Computed values

- hexagonal Zr<sub>3</sub>Fe<sub>4</sub>Sb<sub>2</sub> (P-62m), +4.5% uniaxial strain along [11-20]: PBEsol volume 16.6 Å³ per atom
- tetragonal BaPbTi<sub>2</sub>O<sub>6</sub> (I4mm), +1% biaxial strain in the (110) plane: PBE (remark: without LO-TO splitting) top optical phonon 787 cm⁻¹
- monoclinic In<sub>2</sub>GaAs<sub>3</sub> (Cm), Cm order: AM05 (remark: doubtful: it includes the strain energy of another functional's geometry) energy relative to the Imm2 order 6.243 meV/atom
- orthorhombic HfZr<sub>3</sub>O<sub>8</sub> (Pmm2), +3% biaxial strain in the (001) plane: vdW-DF-cx mean electron mass 0.76 electron masses
- L12 PdCu<sub>3</sub>, -2% biaxial strain in the (001) plane: PBEsol lowest optical phonon at the zone centre (negative if imaginary) 148.5 cm⁻¹
- tetragonal Hf<sub>2</sub>CoPt<sub>3</sub>Si<sub>4</sub> (P-4m2), +3% biaxial strain in the (001) plane: PBE density of states within about 0.2 eV of the Fermi level 0.548 states/eV per atom, spin polarisation near the Fermi level -4.69 %, largest spin moment on one atom 0.899 μB, energy relative to the unstrained cell 11.81 meV/atom, mean in-plane stress, positive in tension 4.157 GPa
- Cs2Cu2Cl3I3 (Cm): PBE lattice constant a 13.78 Å, lattice constant b 7.437 Å, lattice constant c 7.068 Å, density 4.035 g/cm³, mean distance to the nearest neighbour 2.674 Å, β of the conventional cell 91.17 °
- Al2GeSiO7 (Cm), +1% biaxial strain in the (001) plane: rigid-ion Morse (force field) energy relative to the unstrained cell 2.192 meV/atom, mean in-plane stress, positive in tension 3.364 GPa
- Ge3Si3C2 (Pmm2), +3.6% biaxial strain in the (001) plane, other dimensions held: PBEsol mean distance to the nearest neighbour 2.153 Å, shortest distance from Ge to its first shell of neighbours 2.149 Å, longest distance from Ge to its first shell of neighbours 2.438 Å
- monoclinic Nb<sub>3</sub>ZrCN<sub>3</sub> (Pm), +2.4% biaxial strain in the (001) plane, other dimensions held: PBEsol density of states within about 0.2 eV of the Fermi level 0.429 states/eV per atom, energy relative to the unstrained cell 27.14 meV/atom, mean in-plane stress, positive in tension 16.05 GPa
- β-Si<sub>3</sub>N<sub>4</sub>, +1% uniaxial strain along [0001]: GFN1-xTB (tight binding) energy relative to the unstrained cell 1.128 meV/atom, uniaxial stress, positive in tension 3.182 GPa
- bixbyite In<sub>2</sub>O<sub>3</sub> (Ia-3): PBEsol mean electron mass 0.17 electron masses [experiment: electron mass = 0.3 m_e (crystalline)]
- ScAs2S4I (P4/mmm): PET-MAD-S 1.6 (machine-learned potential) energy of formation -0.60 eV per atom
- monoclinic In<sub>2</sub>GaAlO<sub>6</sub> (Cm): r2SCAN+rVV10 (remark: doubtful) hole mass (harmonic mean over directions) 3.408 m_e
- cubic MgCuN (F-43m): PET-OMat-S (machine-learned potential) (remark: without LO-TO splitting) top optical phonon 338 cm⁻¹
- AlB2-type VB<sub>2</sub>: r2SCAN volume 7.8 Å³ per atom [experiment: volume = 7.82 Å³/atom (diffraction)]